First-principles data

Q: What does HSE12s+SOC give for the (100) facet of orthorhombic GaIn4P4Sb in Imm2 (4.2 Å film)?
A: The ionization energy is 4.94 eV.

Task: estimate the r²SCAN result for the (001) surface of Na3NbSe4 in I-43m (11.0 Å film).
Answer: ionization energy 6.06 eV

Task: estimate the mBEEF result for the (010) facet of monoclinic Br3CsPd in C2/m (10.7 Å film).
Answer: ionization energy 6.69 eV

Q: What does LDA give for the (010) facet of orthorhombic Al2As3B in Imm2 (17.1 Å film)?
A: The ionization energy is 4.78 eV.

Q: What does PBEsol give for the (100) surface of MgCu2SiSe4 in I-42m (8.5 Å film) (remark: doubtful: the cells may differ in a second way, such as a distortion that only some of them made, so their differences needn't come from the stated change)?
A: The ionization energy is 5.42 eV.

Task: estimate the HSE12 result for a two-dimensional crystal of CdI2-type cobalt bromide (1 layer).
Answer: ionization energy 7.76 eV

Q: What does HISS give for a two-dimensional crystal of monoclinic Hf4S4Se6Zr in Cm (1 layer)?
A: The ionization energy is 6.72 eV.

Task: estimate the r2SCAN+D3(BJ)-ATM result for a sheet of In2S3 in Cmc21 (1 layer).
Answer: ionization energy 7.09 eV

Task: estimate the HSE06 result for a (11-20)-cut slab of MgO6Ti3 (about 8 Å thick (on the ordered crystal's own axes), with Se for the outermost O).
Answer: ionization energy 5.56 eV

Q: What does HSE06 give for the (001) facet of orthorhombic AgScSe2 in P2_12_12_1 (19.6 Å film)?
A: The ionization energy is 6.30 eV.

Task: estimate the r²SCAN result for the (11-20) facet of hexagonal Ag2AsBa2Sb in P-6m2 (9.4 Å film).
Answer: ionization energy 3.58 eV

Q: What does HSE03 give for the (100) facet of monoclinic Al3Ga2P5 in C2 (17.3 Å film)?
A: The ionization energy is 5.49 eV.

Q: What does LDA give for the (001) surface of CsC2N5 in C2/c (6.0 Å film)?
A: The ionization energy is 6.58 eV.

Task: estimate the r2SCAN+rVV10 result for an As substitutional on S (site 2 of 2) in a sheet of Mo3S2Se4 (16.7% As) (remark: doubtful).
Answer: ionization energy 5.50 eV

Task: estimate the r²SCAN result for the (11-20) facet of rhombohedral iridium trifluoride in R-3c (9.9 Å film).
Answer: ionization energy 7.16 eV

Task: estimate the r2SCAN+D3(BJ) result for a two-dimensional crystal of rhombohedral zirconium(IV) sulfide in R-3m (1 layer).
Answer: ionization energy 6.79 eV
Measurements on ZrS2 (P-3m1) find an ionisation energy of 6.9 eV (single crystal, (001) face, photoemission threshold).

Task: estimate the r2SCAN+D3(BJ) result for the (10-10) facet of rhombohedral AuClRb2 in R-3m (8.1 Å film).
Answer: ionization energy 3.14 eV

Task: estimate the HSE06 result for the (100) facet of tetragonal AsCaK in P4/nmm (7.6 Å film).
Answer: ionization energy 3.82 eV

Task: estimate the r²SCAN result for the (001) facet of tetragonal CdNa2Se4Si in I-42m (9.9 Å film).
Answer: ionization energy 5.77 eV

Task: estimate the r2SCAN+D4 result for the (11-20) surface of AgTlO2 in R-3m (6.9 Å film).
Answer: ionization energy 5.37 eV

Q: What does TASK give for a two-dimensional crystal of monoclinic PtSSe3Sn in Cm (1 layer) (remark: doubtful)?
A: The ionization energy is 5.99 eV.

Q: What does HSE06 give for the (11-20) facet of rhombohedral cadmium metastannate in R3c (11.1 Å film)?
A: The ionization energy is 7.47 eV.

Task: estimate the LDA result for a two-dimensional crystal of monoclinic Hf5SSe8Te in Cm (1 layer).
Answer: ionization energy 5.59 eV

Q: What does PBEsol give for the (100) facet of monoclinic AsFrSe3 in P2_1 (14.8 Å film)?
A: The ionization energy is 3.85 eV.